Computed values

BeCdGeS2O2 [C2] | r2SCAN+D3(BJ) (remark: doubtful: it includes the strain energy of another functional's geometry) | formation energy per atom -1.38 eV per atom
SnRuCoMn [Pmmm] | RPA@PBEsol (remark: doubtful: it includes the strain energy of another functional's geometry) | formation energy per atom -0.10 eV per atom
PdRuSi [F-43m] | PET-OMAD-S (machine-learned potential) | formation energy per atom -0.43 eV per atom
V4SnTe8 [F-43m] | PBEsol | formation energy per atom -0.28 eV per atom
Ta$_{2}$O$_{5}$ [C2/m] | MS-PBEl (remark: doubtful: a label or description may not fit the structure that was computed) | formation energy per atom -2.67 eV per atom [experimental value: Ta2O5 (phase not stated): formation enthalpy -2100 kJ/mol (298 K)]
Ru2Co2PtNi [P4/mmm] | r2SCAN+rVV10 (remark: doubtful: it includes the strain energy of another functional's geometry) | formation energy per atom 0.14 eV per atom
CaB$_{2}$ZrO$_{6}$ [R-3c] | LDA | formation energy per atom -3.29 eV per atom
ordered AgIn$_{0.5}$Ga$_{0.5}$Se$_{2}$ [I-42m] | PBEsol | formation energy per atom -0.37 eV per atom
PtPdTiTe$_{3}$Se$_{3}$ [R3] | rVV10 | formation energy per atom -0.44 eV per atom
FeAsO$_{4}$ [I4$_{1}$md] | vdW-DF-C09 (remark: doubtful: it includes the strain energy of another functional's geometry) | formation energy per atom -1.31 eV per atom [experimental value: FeAsO4 (P21/c): formation enthalpy -899 kJ/mol (298.15 K, calorimetry)]
Ca2Pt3Au [R-3m] | r2SCAN | formation energy per atom -0.92 eV per atom
TiIrBi [F-43m] | WC | formation energy per atom -0.45 eV per atom
CsBrCl$_{2}$ [R-3m] | HSE06 | formation energy per atom -1.15 eV per atom
CrReB$_{2}$ [Amm2] | AM05 (remark: doubtful: it includes the strain energy of another functional's geometry) | formation energy per atom -0.42 eV per atom
Ag$_{2}$P$_{2}$O$_{7}$ [C2/m] | PBEsol+D3(BJ) (remark: doubtful: it includes the strain energy of another functional's geometry) | formation energy per atom -1.47 eV per atom
InLaAlSr [P4mm] | PBEsol | formation energy per atom -0.34 eV per atom
Ba2SiGeO6 [P21] | PBEsol | formation energy per atom -2.69 eV per atom
SnTiBa$_{2}$O$_{6}$ [Amm2] | r2SCAN | formation energy per atom -2.98 eV per atom
Be2CuGaTe4 [#121] | PET-OMat-S (machine-learned potential) | formation energy per atom -0.31 eV per atom
Ag$_{2}$SrGeS$_{4}$ [I222] | PET-OMat-S (machine-learned potential) | formation energy per atom -0.75 eV per atom
BiBaKI$_{6}$ [P312] | MACE-MPA-0 (machine-learned potential) | formation energy per atom -1.29 eV per atom
Ga$_{2}$GeTe$_{4}$ [C2/m] | TM (remark: doubtful: it includes the strain energy of another functional's geometry) | formation energy per atom -0.14 eV per atom
AlPt$_{2}$Zr$_{2}$Sb [I-42d] | HSE06 | formation energy per atom -1.25 eV per atom
PtHfSi [Pnma] | LDA | formation energy per atom -1.16 eV per atom
TaHf$_{3}$N$_{4}$ [P4/mmm] | r2SCAN | formation energy per atom -1.65 eV per atom
Ga$_{2}$Se$_{2}$S [Cm] | HSE06+D3(BJ) | formation energy per atom -0.69 eV per atom
AlLaLi$_{2}$O$_{4}$ [I-42m] | r2SCAN+D3(BJ)-ATM | formation energy per atom -3.03 eV per atom
CuMgBa$_{2}$ [R3m] | PBEsol | formation energy per atom 0.03 eV per atom
CuHg2GaTe2SeS [P1] | r2SCAN+SOC | formation energy per atom -0.34 eV per atom
ZnPt$_{2}$Sc$_{3}$ [P4/mmm] | PBEsol | formation energy per atom -0.96 eV per atom
ZnRhRuZr [Pmmm] | HSE06 | formation energy per atom -0.73 eV per atom
Mo$_{2}$TiTaSi$_{4}$ [Pm] | r2SCAN+rVV10 (remark: doubtful: it includes the strain energy of another functional's geometry) | formation energy per atom -0.45 eV per atom